According to DFT-LDA, BrPbSbSr [#160] has a V/N of 33 Å^3/atom.

At the r2SCAN meta-GGA level, Cu<sub>2</sub>Se<sub>5</sub>Sr<sub>2</sub>Zr [#12] (-1.5% uniaxial strain along [010]) shows a V/N of 23 Å^3/atom.

At the r2SCAN meta-GGA level, C<sub>4</sub>MoSiTi<sub>2</sub> [#12] shows a V/N of 10 Å^3/atom.

According to r2SCAN meta-GGA, RuSn<sub>5</sub>U [#123] has a V/N of 23 Å^3/atom.

At the DFT-LDA level, CuGa<sub>2</sub>PS<sub>2</sub> [#119] shows a V/N of 19 Å^3/atom.

At the PET-OMAD-S (machine-learned potential) level, BiSbTe<sub>3</sub> [#160] shows a V/N of 31 Å^3/atom.

According to HSE03, Zr2Ta2C3 [C2/m] has a V/N of 13 Å^3/atom.

According to MACE-MPA-0 (machine-learned potential), AlNi<sub>4</sub>Zr<sub>5</sub> [#83] (-0.8% uniaxial strain along [110]) has a V/N of 17 Å^3/atom.

At the r²SCAN+D3(BJ) level, MgAl2GeO6 [P-3m1] (-0.8% biaxial strain in the (0001) plane) shows a V/N of 10 Å^3/atom.

At the EAM (force field) level, Co<sub>2</sub>Mo<sub>2</sub>W [#107] shows a V/N of 14 Å^3/atom.

According to MACE-MPA-0 (machine-learned potential), SC16 GaAs [Pa-3] (-1% uniaxial strain along [110]) has a V/N of 22 Å^3/atom. In experiments on unstrained GaAs (F-43m), the volume is 22.59 Å³/atom (diffraction).

According to r2SCAN meta-GGA, BaMg2Au3 [P4/mmm] has a V/N of 22 Å^3/atom.

At the MACE-MPA-0 (machine-learned potential) level, In<sub>3</sub>Rh<sub>2</sub> [#164] shows a V/N of 20 Å^3/atom.

According to GFN1-xTB (tight binding), bct tin [#139] has a V/N of 20 Å^3/atom. Measurements on it find a volume of 29.51 Å³/atom (diffraction).

At the DFT (PBEsol) level, LuTaSe4 [P2/c] (at 2 GPa) shows a V/N of 23 Å^3/atom.

At the SG4 level, Cu<sub>2</sub>InY<sub>2</sub> [#127] (+0.8% uniaxial strain along [110]) shows a V/N of 21 Å^3/atom.

According to PET-OMat-S+D3(BJ) (machine-learned potential), Ca<sub>2</sub>ISb [#156] has a V/N of 38 Å^3/atom.

At the SevenNet-0 (machine-learned potential) level, Ca<sub>3</sub>Ge<sub>4</sub>In<sub>2</sub> [#12] shows a V/N of 25 Å^3/atom.

At the PET-OMat-S (machine-learned potential) level, dichromium boride [#140] (at 1.5 GPa) shows a V/N of 9 Å^3/atom. Measurements on Cr2B (I4/mcm) at ambient pressure find a volume of 9.67 Å³/atom (diffraction).

According to BEEF-vdW, AuGeIn<sub>2</sub>Sr [#107] has a V/N of 26 Å^3/atom.

At the DFT (PBEsol) level, CoIn<sub>8</sub> [#189] (+0.75% biaxial strain in the (0001) plane) shows a V/N of 23 Å^3/atom.

According to BEEF-vdW, TlSe-type In<sub>0.5</sub>Ga<sub>0.5</sub>Se [#140] has a V/N of 28 Å^3/atom.

According to PET-OMat-S (machine-learned potential), Ta2Ge3 [C2/m] has a V/N of 17 Å^3/atom.

According to DFT (PBEsol), AgPt<sub>5</sub> [#123] has a V/N of 15 Å^3/atom.

At the DFT (PBEsol) level, CdHgS<sub>8</sub>Si<sub>2</sub>Tl<sub>4</sub> [#111] shows a V/N of 24 Å^3/atom.

According to PET-OMat-S (machine-learned potential), Pb2CdSnTe4 [Cccm] (+0.8% uniaxial strain along [100]) has a V/N of 33 Å^3/atom.

At the MACE-MPA-0 (machine-learned potential) level, Co<sub>5</sub>MgV<sub>4</sub> [#123] shows a V/N of 12 Å^3/atom.

According to r2SCAN meta-GGA, Y5CuIn4 [P4/mmm] has a V/N of 25 Å^3/atom.

According to r²SCAN+rVV10, CaI<sub>3</sub>In [#11] has a V/N of 41 Å^3/atom.

At the DFT (PBEsol) level, F<sub>6</sub>GeK<sub>2</sub>Mn [#148] (-2% biaxial strain in the (0001) plane) shows a V/N of 15 Å^3/atom.

According to TM, AgScTe<sub>2</sub> [#122] has a V/N of 33 Å^3/atom.

According to rev-vdW-DF2, P<sub>5</sub>Sb [#8] has a V/N of 20 Å^3/atom.